{"compound": "Au2BiScO4", "space_group": "P-3m1", "system": "+1.5% biaxial strain in the (0001) plane, other dimensions held", "method": "LAK", "calculated smallest direct gap [eV]": 2.449}
{"compound": "Sr3HfTi2O9", "space_group": "P-3m1", "system": "+3% biaxial strain in the (0001) plane", "method": "PBEsol", "calculated smallest direct gap [eV]": 2.192}
{"compound": "ordered Hg0.25Zn0.75S", "space_group": "#156", "system": "+1.5% equibiaxial strain in (0001)", "method": "GW (G₀W₀@PBE)", "calculated smallest direct gap [eV]": 1.462}
{"compound": "CdMg3S2Se2", "space_group": "Cmm2", "system": "+0.75% biaxial strain in the (001) plane", "method": "HSE06@PBE", "calculated smallest direct gap [eV]": 3.139}
{"compound": "PbAl2HfO6", "space_group": "I-42m", "system": "at 10 GPa", "method": "r²SCAN", "calculated smallest direct gap [eV]": 3.557}
{"compound": "elemental selenium", "space_group": "#152", "expt.": "smallest direct gap 1.95 eV (at an unstated temperature)", "method": "HSE06", "calculated smallest direct gap [eV]": 1.145}
{"compound": "NaHZr2O5", "space_group": "Cm", "system": "on the lattice of NaHTi2O5", "method": "HSEsol", "calculated smallest direct gap [eV]": 3.699}
{"compound": "CaSrNF", "space_group": "#160", "system": "+0.5% equibiaxial strain in (0001)", "method": "HSE06@PBE", "calculated smallest direct gap [eV]": 2.960}
{"compound": "MgZn5O6", "space_group": "#156", "system": "+2% axial strain in the [1-100] direction", "method": "HSE06@PBE", "calculated smallest direct gap [eV]": 2.767}
{"compound": "ε-indium(II) selenide", "system": "ε_biax = +2% in the (0001) plane, all other strains zero", "expt.": "unstrained InSe (P-6m2): band gap 1.31 eV (4 K, near-band-edge photoluminescence peak)", "method": "B3PW91", "calculated smallest direct gap [eV]": 1.025}
{"compound": "Tl2ZnHfS4", "space_group": "#12", "method": "HSE06", "calculated smallest direct gap [eV]": 2.139}
{"compound": "cassiterite (stannic oxide)", "system": "shear strain of +3.6% between the [001] and [100] directions", "expt.": "SnO2 (P42/mnm): band gap 3.5 eV (n-type electrode)", "method": "HSE06@PBE", "calculated smallest direct gap [eV]": 2.712}